r2SCANh predicts that tetragonal lithium gadolinium tetrafluoride (I4$_1$/a, tetragonal) has an isotropic shear modulus of 32.5 GPa, an isotropic modulus of elasticity E of 86.4 GPa, a Poisson coefficient ν in the isotropic approximation of 0.331, an elastic stiffness constant C$_{11}$ of 118 GPa, an elastic stiffness constant C$_{12}$ of 57.6 GPa and an elastic stiffness constant C$_{13}$ of 65.2 GPa.
BEEF-vdW predicts that B1 potassium iodide has an isotropic shear modulus of 6.37 GPa, an isotropic modulus of elasticity E of 16.1 GPa, a Poisson coefficient ν in the isotropic approximation of 0.264, an elastic stiffness constant C$_{11}$ of 27.0 GPa, an elastic stiffness constant C$_{12}$ of 3.5 GPa and an elastic stiffness constant C$_{13}$ of 3.5 GPa. Experiment gives KI (Fm-3m) a shear modulus of 6 GPa, a Young's modulus of 15.34 GPa (NaCl structure, polycrystal, 298 K, Voigt-Reuss-Hill average of single-crystal constants, from single-crystal elastic constants), a Poisson's ratio of 0.282 (298 K, adiabatic, Hill average of single-crystal elastic constants, ultrasonic), a C11 of 27.6 GPa (295 K) and a C12 of 4.3 GPa (rocksalt).
rVV10 gives rock-salt BaO (Fm-3m) an isotropic shear modulus of 37.8 GPa, an isotropic modulus of elasticity E of 97.0 GPa, a Poisson coefficient ν in the isotropic approximation of 0.282, an elastic stiffness constant C$_{11}$ of 132 GPa, an elastic stiffness constant C$_{12}$ of 45.3 GPa and an elastic stiffness constant C$_{13}$ of 45.3 GPa. Experimentally, it has a shear modulus of 35.55 GPa (rock salt, single crystal, 298 K, Hill average from single-crystal constants, ultrasonic pulse), a Poisson's ratio of 0.297 (isotropic average of measured elastic constants), a C11 of 125.7 GPa (single crystal, 293 K, ultrasonic) and a C12 of 48.1 GPa (single crystal, 293 K, ultrasonic).
vdW-DF2 predicts that hcp elemental terbium (P6$_3$/mmc, hexagonal) has an isotropic shear modulus of 21.5 GPa, an isotropic modulus of elasticity E of 54.7 GPa, a Poisson coefficient ν in the isotropic approximation of 0.272, an elastic stiffness constant C$_{11}$ of 67.2 GPa, an elastic stiffness constant C$_{12}$ of 22.8 GPa and an elastic stiffness constant C$_{13}$ of 25.6 GPa. Measurements on it find a shear modulus of 23 GPa (polycrystal, 298 K), a Young's modulus of 57.1 GPa (alpha, hcp, 300 K), a Poisson's ratio of 0.261 (derived from other measured elastic data), a C11 of 67.88 GPa (single crystal, 295 K, ultrasonic pulse superposition), a C12 of 24.98 GPa (α, close-packed hexagonal, single crystal, 300 K) and a C13 of 22.99 GPa (single crystal, 295 K, ultrasonic pulse superposition).
optB86b-vdW predicts that ZnCr2O4 (Fd-3m) has an isotropic shear modulus of 62.3 GPa, an isotropic modulus of elasticity E of 168 GPa, a Poisson coefficient ν in the isotropic approximation of 0.351, an elastic stiffness constant C$_{11}$ of 256 GPa, an elastic stiffness constant C$_{12}$ of 153 GPa and an elastic stiffness constant C$_{13}$ of 153 GPa.
HSE06+D3 predicts that cubic lithium fluoride (Fm$\bar{3}$m, cubic) has an isotropic shear modulus of 62.9 GPa, an isotropic modulus of elasticity E of 151 GPa, a Poisson coefficient ν in the isotropic approximation of 0.199, an elastic stiffness constant C$_{11}$ of 153 GPa, an elastic stiffness constant C$_{12}$ of 48.8 GPa and an elastic stiffness constant C$_{13}$ of 48.8 GPa. In the lab, it shows a shear modulus of 48.82 GPa (NaCl structure, polycrystal, 298 K, Voigt-Reuss-Hill average of single-crystal constants, from single-crystal elastic constants), a Young's modulus of 91 GPa, a Poisson's ratio of 0.22 (rocksalt, single crystal), a C11 of 111 GPa (rock-salt, single crystal, 293 K) and a C12 of 47.67 GPa (NaCl type, single crystal, 298 K).
rev-vdW-DF2 predicts that forsterite (Mg2SiO4) (Pnma) has an isotropic shear modulus of 78.1 GPa, an isotropic modulus of elasticity E of 194 GPa, a Poisson coefficient ν in the isotropic approximation of 0.238, an elastic stiffness constant C$_{11}$ of 193 GPa, an elastic stiffness constant C$_{12}$ of 69.0 GPa and an elastic stiffness constant C$_{13}$ of 64.5 GPa. In experiments on it, the shear modulus is 81 GPa (forsterite), the Young's modulus is 201 GPa (orthorhombic, polycrystal, 293 K) and the Poisson's ratio is 0.242 (forsterite).
B3LYP gives diopside (CaMgSi2O6) (C2/c) an isotropic shear modulus of 66.3 GPa, an isotropic modulus of elasticity E of 163 GPa, a Poisson coefficient ν in the isotropic approximation of 0.232, an elastic stiffness constant C$_{11}$ of 190 GPa, an elastic stiffness constant C$_{12}$ of 62.0 GPa and an elastic stiffness constant C$_{13}$ of 50.5 GPa. As measured, CaMgSi2O6 (C2/c) has a shear modulus of 73 GPa (powder, ultrasonic interferometry), a Young's modulus of 170 GPa (diopside, sintered bioceramic) and a Poisson's ratio of 0.26 (diopside).
optB88-vdW gives tetragonal CsPb$_2$Br$_5$ an isotropic shear modulus of 10.6 GPa, an isotropic modulus of elasticity E of 26.7 GPa, a Poisson coefficient ν in the isotropic approximation of 0.262, an elastic stiffness constant C$_{11}$ of 37.2 GPa, an elastic stiffness constant C$_{12}$ of 22.6 GPa and an elastic stiffness constant C$_{13}$ of 10.4 GPa.
vdW-DF2 predicts that monoclinic sodium nickel dioxide has an isotropic shear modulus of 63.2 GPa, an isotropic modulus of elasticity E of 157 GPa, a Poisson coefficient ν in the isotropic approximation of 0.243, an elastic stiffness constant C$_{11}$ of 147 GPa, an elastic stiffness constant C$_{12}$ of 73.9 GPa and an elastic stiffness constant C$_{13}$ of 49.5 GPa.
revTPSS predicts that akimotoite (magnesium metasilicate) has an isotropic shear modulus of 127 GPa, an isotropic modulus of elasticity E of 314 GPa, a Poisson coefficient ν in the isotropic approximation of 0.240, an elastic stiffness constant C$_{11}$ of 439 GPa, an elastic stiffness constant C$_{12}$ of 147 GPa and an elastic stiffness constant C$_{13}$ of 78.5 GPa. When it is measured, the shear modulus is 130 GPa (Brillouin scattering), the Poisson's ratio is 0.24 (akimotoite), the C11 is 472 GPa (ilmenite, single crystal), the C12 is 168 GPa (ilmenite structure, 298 K) and the C13 is 70 GPa (ilmenite structure, 298 K). When MgSiO3 (phase not stated) is measured, the Young's modulus is 90 GPa (ceramic).
MS2 predicts that mullite-type Bi$_2$Ga$_4$O$_9$ has an isotropic shear modulus of 52.6 GPa, an isotropic modulus of elasticity E of 133 GPa, a Poisson coefficient ν in the isotropic approximation of 0.269, an elastic stiffness constant C$_{11}$ of 130 GPa, an elastic stiffness constant C$_{12}$ of 70.6 GPa and an elastic stiffness constant C$_{13}$ of 57.4 GPa.
B3LYP predicts that β-lithium metagallate has an isotropic shear modulus of 53.3 GPa, an isotropic modulus of elasticity E of 134 GPa, a Poisson coefficient ν in the isotropic approximation of 0.255, an elastic stiffness constant C$_{11}$ of 182 GPa, an elastic stiffness constant C$_{12}$ of 65.6 GPa and an elastic stiffness constant C$_{13}$ of 49.1 GPa.
r2SCAN+D3 gives fcc calcium metal (Fm$\bar{3}$m, cubic) an isotropic shear modulus of 9.11 GPa, an isotropic modulus of elasticity E of 23.4 GPa, a Poisson coefficient ν in the isotropic approximation of 0.285, an elastic stiffness constant C$_{11}$ of 23.0 GPa, an elastic stiffness constant C$_{12}$ of 15.7 GPa and an elastic stiffness constant C$_{13}$ of 15.7 GPa. Measurements on Ca (Fm-3m) find a shear modulus of 7.5 GPa (fcc), a Young's modulus of 19.61 GPa (sublimed calcium, Martens mirror extensometer), a Poisson's ratio of 0.31 (polycrystal, 295 K), a C11 of 22.8 GPa (single crystal) and a C12 of 18.2 GPa.
optB88-vdW gives Ta$_4$AlC$_3$ MAX phase an isotropic shear modulus of 149 GPa, an isotropic modulus of elasticity E of 370 GPa, a Poisson coefficient ν in the isotropic approximation of 0.239, an elastic stiffness constant C$_{11}$ of 438 GPa, an elastic stiffness constant C$_{12}$ of 148 GPa and an elastic stiffness constant C$_{13}$ of 147 GPa. Experimentally, it has a shear modulus of 132 GPa, a Young's modulus of 324 GPa and a Poisson's ratio of 0.23 (β).
LAK predicts that pyrite-type manganese disulphide has an isotropic shear modulus of 37.2 GPa, an isotropic modulus of elasticity E of 94.0 GPa, a Poisson coefficient ν in the isotropic approximation of 0.264, an elastic stiffness constant C$_{11}$ of 116 GPa, an elastic stiffness constant C$_{12}$ of 41.8 GPa and an elastic stiffness constant C$_{13}$ of 41.8 GPa.